First-principles data

| Formula | Space group | System | Theory | Remark | Result | lab value |
|---|---|---|---|---|---|---|
| lutetium oxide | R-3c | (0001)-oriented surface, d_slab = 9.8 Å | HISS | - | computed lowest direct band-gap energy E_dir 3.953 eV | bulk Lu2O3 (cubic, Ia-3): band gap 5.8 eV |
| InSbTe3 | P2/m | two-dimensional structure, layer number N = 1 | LDA | - | cleavage energy Ecl 0.3 J/m² | - |
| ordered TiIn0.5Ga0.5 | P4/mmm | (110)-oriented surface, d_slab = 4.1 Å | SevenNet-l3i5 (machine-learned potential) | - | surface energy γ 1.2 J/m² | - |
| Sn2Au3Sr | C2/m | - | r²SCAN | - | enthalpy of formation -0.5 eV per atom | - |
| ordered PtS0.5Se1.5 | - | substitutional In impurity at the Pt site (In_Pt) (next to 6 Se) in a sheet, sublattice concentration 1/12 | r²SCAN | - | lattice parameter a 3.654 Å; lattice constant b 12.73 Å; thickness excluding van der Waals radii 2.957 Å; mean dopant-site bond length (CN = 6) 2.731 Å; per-atom area change ΔA/A0 0.228 % | - |
| Al2Rh2Ca | P4/mbm | - | GGA-PBEsol | - | density of states N(E) averaged over approximately EF ± 0.2 eV 0.305 states/eV per atom; VRH shear modulus G 55.79 GPa; VRH Young's modulus 147.0 GPa; elastic tensor component C11 234.4 GPa; elastic tensor component C12 114.1 GPa; elastic tensor component C13 64.38 GPa | - |
| Fe2Co2Ni5Au3 | Cm | - | GGA-PBEsol | - | density of states N(E) averaged over approximately EF ± 0.4 eV 0.919 states/eV per atom; electron spin polarization in an energy window around EF -61.24 %; largest local spin magnetic moment μ_spin 2.816 μ_B; ΔE_mix vs. Amm2 FeCoNi4 and Amm2 FeCoAu4 37.41 meV per atom | - |
| Al4In4PNAs6 | I-42m | - | PET-OMat-S+D3(BJ) (machine-learned potential) | - | VRH shear modulus G 32.74 GPa; VRH Young's modulus 84.88 GPa; Γ-point frequency of the computational cell's topmost phonon branch 463.2 1/cm; ΔE_mix vs. P-4m2 In2Al2PAs3 and P-4m2 In2Al2NAs3 -6.684 meV per atom; VRH Poisson's ratio 0.296; Vickers hardness HV from an empirical formula 4.943 GPa | - |
| calcium orthostannate | Pbam | substitutional Mg impurity at the Sn site (Mg_Sn), sublattice concentration 1/4 | N12 | - | total magnetization of the cell 1.999 μ_B; largest local spin magnetic moment μ_spin 0.353 μ_B | - |
| silver chromium thiophosphate | P2/c | substitutional Hg impurity at the Ag site (Hg_Ag), sublattice concentration 1/4 | HISS | not the ground state | computed largest spacing between adjacent energy levels near the Fermi level 1.510 eV; computed E_gap (HOMO-LUMO) 0.915 eV; total magnetization of the cell 11 μ_B; largest local spin magnetic moment μ_spin 3.001 μ_B | undoped AgCrP2S6 (P2/c): optical gap 1.32 eV (300 K, absorption onset from transmission and reflection) |
| Mg3Pd12Ag | P4/mmm | neutral Pd vacancy (site 2 of 5), 32-atom cell, from the pure elements | GGA-PBEsol | - | formation energy 1.3 eV | - |
| Al2Cu4Zr3 | C2/m | (110)-oriented surface, d_slab = 7.6 Å | r²SCAN | - | work function φ 4.3 eV | - |
| Ni5Co2Fe3 | P2/m | - | GGA-PBEsol | - | enthalpy of formation 0.0 eV per atom | - |
| Hf2CSi | P6_3/mmc | neutral Hf-site vacancy (V_Hf), 32-atom cell, μi = μi(pure element) | optB88-vdW | doubtful: it includes the strain energy of another functional's geometry | formation energy 4.8 eV | - |
| GaInS2Se | Cmc2_1 | two-dimensional structure, 2 monolayers | r²SCAN+D3(BJ)-ATM | - | EA 4.5 eV | - |
| Li2TiF6 | P42/mnm | O substituting for F (site 1 of 2), 4.17% O | SCAN+rVV10 | - | total magnetization of the cell 1 μ_B; largest local spin magnetic moment μ_spin 0.750 μ_B | - |